SrNbNO2 in P4mm, No. 99, [100], [001] shear strain component = +1.5% / QSGW / calculated electronic band gap 3.82 eV; vs measured: unstrained SrNbNO2 (perovskite, I4/mcm): band gap = 1.8 eV (powder, UV-vis diffuse reflectance spectroscopy)
gray antimony (Sb) / DFT-LDA / volume per atom 29.7 Å³/atom; vs measured: volume = 30.14 Å³/atom (diffraction)
ZrAuIn in P63/mmc / r2SCAN meta-GGA / DOS near E_F (about ±0.2 eV) 0.333 states/eV per atom / total-energy difference E − E_F-43m 117.8 meV per atom
NbZn2Ga in P4/mmm, No. 123, -1.5% [100] uniaxial strain / HSE06 hybrid DFT / frequency of the lowest Γ-point optical mode (negative values denote imaginary frequencies) 154.1 1/cm
CsRb3AuI2Cl in Pm, No. 6 / DFT (PBEsol) (remark: doubtful) / reciprocal of the direction-averaged inverse hole effective mass 1.718 m0
YLu3Zr2P6 in Amm2, No. 38, +1.5% (010) biaxial strain / HSE06 hybrid DFT / DOS near E_F (about ±0.4 eV) 0.223 states/eV per atom / strain energy per atom 7.816 meV per atom / average of the two in-plane principal stresses (tension taken as positive) 3.980 GPa
LiInO2 in I41/amd, No. 141 / GW (G0W0@r2SCAN) / calculated smallest valence-to-conduction band gap at the same k-point 4.178 eV
YMo2Si2C in P4/mmm, No. 123 / SCAN+rVV10 / formation energy per atom -0.47 eV/atom
Ca6MgCd3Al2 in I4mm, No. 107 / r2SCAN meta-GGA / lattice parameter a 5.368 Å / unit cell dimension c 22.92 Å / ρ_calc 3.298 g/cm³ / nearest-neighbor distance averaged over all atoms 3.268 Å
rutile WO2 / HSE06 hybrid DFT / DOS near E_F (about ±0.4 eV) 0.195 states/eV per atom
Mg2Zn3Se4Te in Imm2, No. 44, pressurized to 6 GPa / SevenNet-0 (machine-learned potential) / volume per atom 23.7 Å³/atom
InSe in I4/mmm, No. 139 / r2SCAN+D3(BJ) / ρ_calc 6.539 g/cm³ / nearest-neighbor distance averaged over all atoms 2.645 Å / lattice parameter a 4.145 Å / unit cell dimension c 11.46 Å / d_min(In–any atom) 2.645 Å; vs measured: InSe (phase not stated): density = 5.55 g/cm³
HfW3S6Te2 in P3m1 / r2SCAN+D3(BJ) / DOS near E_F (about ±0.4 eV) 0.158 states/eV per atom
MgCd2ZnO4 in R3m / r2SCAN meta-GGA / frequency of the lowest Γ-point optical mode (negative values denote imaginary frequencies) 28.61 1/cm
CsLaS2O8 in P-3m1 / PBE0 / calculated smallest valence-to-conduction band gap at the same k-point 7.573 eV
Fe3Si in Fm-3m / HISS (remark: doubtful) / volume per atom 11.9 Å³/atom; vs measured: volume = 11.34 Å³/atom (diffraction)
ordered CdS0.8Se0.2 in R3m, No. 160, pressurized to 8 GPa / Stillinger-Weber (force field) (remark: without LO-TO splitting) / highest optical phonon frequency at Γ 416 1/cm
Hf2Ru in P4/mmm, on the lattice of Ta2Ru / HSE06 hybrid DFT / DOS near E_F (about ±0.2 eV) 0.590 states/eV per atom
CuAuMnGeSe4 in I-4, No. 82 / r2SCAN meta-GGA / DOS near E_F (about ±0.4 eV) 0.104 states/eV per atom / spin polarization near E_F 35.22 % / highest zone-center phonon frequency of the computed cell 250.7 1/cm / largest on-site spin moment 4.427 μ_B
In2Ga3Sb3As2 in R3m, No. 160 / r2SCAN+D3(BJ)-ATM+SOC / formation energy per atom -0.25 eV/atom
InGa2PSb2 in P3m1, on the lattice of InGa2PAs2 / HSE06 hybrid DFT / calculated electronic band gap 0.00 eV
SbCoF6 in R-3, No. 148 / r2SCAN meta-GGA / ρ_calc 4.274 g/cm³ / nearest-neighbor distance averaged over all atoms 1.990 Å / lattice parameter a 5.301 Å / unit cell dimension c 14.11 Å / mean Co-site bond distance (CN = 6) 1.977 Å
ordered GeS1.5Se0.5 in Pm, No. 6, -1% (100) biaxial strain / DFT-LDA / strain energy per atom 2.348 meV per atom / average of the two in-plane principal stresses (tension taken as positive) -1.956 GPa
ordered Zr3In0.5Al0.5 in Pm-3, No. 200 / DFT (PBEsol) / frequency of the lowest Γ-point optical mode (negative values denote imaginary frequencies) 108.0 1/cm / electron-phonon mass enhancement parameter λ 0.645 / electronic MFP λ_e (T = 300 K) 2.690 nm